First-principles data

PBE run on Tm5Ag12In3 (R-3m) finished: ΔHf = -0.3 eV/atom
r²SCAN+rVV10 run on hexagonal Na₄Sr₂SnAs₄ (No. 185) finished: ΔHf = -0.8 eV/atom
r2SCAN run on orthorhombic La₃FeO₆ (No. 36) finished: ΔHf = -3.2 eV/atom
r²SCAN+rVV10 run on KPd3Se3 (Imma) finished: ΔHf = -0.5 eV/atom
r2SCAN run on monoclinic diboron trioxide (B₂O₃) (No. 5) finished: ΔHf = -2.5 eV/atom; vs experiment: B2O3 (phase not stated): formation enthalpy = -302 kcal/mol (298 K, crystalline)
r2SCAN run on orthorhombic TlAgS (No. 62) finished: ΔHf = -0.3 eV/atom; vs experiment: formation enthalpy = -72.91 kJ/mol (298 K, EMF)
r²SCAN+U run on rhombohedral Li₄Mn₃F₁₂ (No. 148) finished: ΔHf = -2.9 eV/atom
PBE run on xifengite (Fe₅Si₃) finished: ΔHf = -0.4 eV/atom; vs experiment: formation enthalpy = -244.8 kJ/mol, or -0.3171 eV/atom
r2SCAN run on tetragonal AgSiBTe₄ (No. 82) finished: ΔHf = 0.0 eV/atom
r2SCAN run on trigonal CsRb₂LiW₂O₈ (No. 164) finished: ΔHf = -2.4 eV/atom
r2SCAN run on triclinic Na₄NH₂(NH₂) (No. 1) finished: ΔHf = -0.3 eV/atom
r2SCAN run on orthorhombic Ta₃Co₂PtSn₃ (No. 44) finished: ΔHf = -0.3 eV/atom